Simulation summary

Hf₂ZrTiO₈ in Pmm2, uniaxial strain ε = +3% along [100] by PBE → lattice parameter a 4.084 angstrom, lattice constant b 3.954 angstrom, c-axis length 10.26 angstrom, density 6.255 g/cm^3, mean nearest-neighbour distance 2.034 angstrom, smallest first-neighbour distance of hafnium 2.046 angstrom
zinc metasilicate in R32 by rigid-ion Morse (force field) (remark: without LO-TO splitting) → maximum zone-center phonon frequency (no LO-TO splitting) 920 cm^-1
Ta3AlC2 in P63/mmc, +3% uniaxial strain along [0001], other dimensions held by LDA (remark: doubtful) → strain energy 13.68 meV per atom
tungsten tetraboride in Immm by PET-OMat-S (machine-learned potential) → formation energy -0.08 eV/atom
FeCo₃Cr₂O₈ in Cm by r2SCAN → magnetic moment 0.07 μB per atom
Sc₅AlN₆ in P-6m2 by PBE → computed band gap 0.80 eV
In₅Al₂P₄As₃ in R3m by PBE (remark: doubtful: the gap is so narrow that the bands may be inverted) → hole conductivity effective mass (directional harmonic mean) 0.096 m0
InGaSe₂ in I222 by rSCAN → computed smallest direct gap 0.199 eV
rutile tin dioxide in P4₂/mnm by PBEsol+U → cell volume per atom 12.2 A^3/atom; vs measured: volume = 11.92 Å³/atom (diffraction)
BaAl₄ in I4/mmm, (001)-plane biaxial strain: +3% by LDA → cell volume per atom 23.2 A^3/atom
In₃GaN₄ in P6₃mc by PBE → computed band gap 0.00 eV
NaBiV₂O₇ in C2 by PET-OMAD-S (machine-learned potential) → Voigt–Reuss–Hill shear modulus 20.57 GPa, VRH-averaged elastic modulus E 53.31 GPa